DFT results

r2SCAN+rVV10 predicts that europium(II) orthophosphate (R-3m) has a theoretical lowest direct bandgap of 0.82 eV.
r2SCAN+rVV10 gives FeCrF6 (R-3) a maximum on-site magnetic moment of 4.01 μB, a saturation magnetization of 0.25 T and an energetic preference for ferromagnetism over the lowest-lying alternative ordering of -68 meV per magnetic atom.
r2SCAN+U predicts that Cs3Ni2Cl7 (Cmmm) has a maximum on-site magnetic moment of 1.67 μB, a saturation magnetization of 0.00 T and an energetic preference for ferromagnetism over the lowest-lying alternative ordering of -4 meV per magnetic atom.
DFT (PBE) gives MnV2O6 (C2/m) a theoretical lowest direct bandgap of 0.79 eV. As measured, it has a smallest direct gap of 1.44 eV (powder, diffuse reflectance).
PBE against the same structure predicts that La2SeS2 (P-3m1) (compare: structure) has a ΔE_PBE relative to the trial's reported lower-energy structure of 9 meV atom⁻¹.
r2SCAN meta-GGA predicts that cubic caesium manganese fluoride has a bulk modulus of 69 GPa.
RPBE gives AuCu3-type MgPd3 (compare: elements) a volume calculated with the RPBE functional of 16.12 A^3/atom and a RPBE formation energy of -0.467 eV per atom.
r2SCAN meta-GGA predicts that NaMnSi2O6 (C2/c) has a volume of 10.6 A^3/atom. Measurements on it find a volume of 10.60 Å³/atom (diffraction).
r2SCAN+U gives manganic oxide (Pmmn) a formation energy from the elements of -1.94 eV per atom. When Mn2O3 (phase not stated) is measured, the formation enthalpy is -956.88 kJ/mol (298 K).
r2SCAN+rVV10 predicts that silver thioaluminate (P3m1) has a crystal density of 4.56 g/cc, a decomposition energy (negative if stable) of 53 meV atom⁻¹ and an atomization energy per atom of 4.11 eV per atom. Measurements on AgAlS2 (chalcopyrite, I-42d) find a density of 3.94 g/cm³.
HSE06 hybrid DFT predicts that CaGa2O(BO3)2 (Ama2) has a formation energy from the elements of -2.45 eV per atom.
r2SCAN meta-GGA predicts that MnFe2P (I-4) has a magnetic moment of 1.98 μ_B/atom.
r2SCAN+rVV10 gives SrMgP2Se6 (Pc) a theoretical energy band gap of 2.49 eV.
r2SCAN+U predicts that Li3Ni4F18 (P1) has a crystal density of 3.85 g/cc.
optB86b-vdW predicts that Sn2P2Se6 (R-3) has a magnetic moment of 0.00 μ_B/atom.
r2SCAN meta-GGA gives Pt4B3 (C2/m) a theoretical energy band gap of 0.00 eV.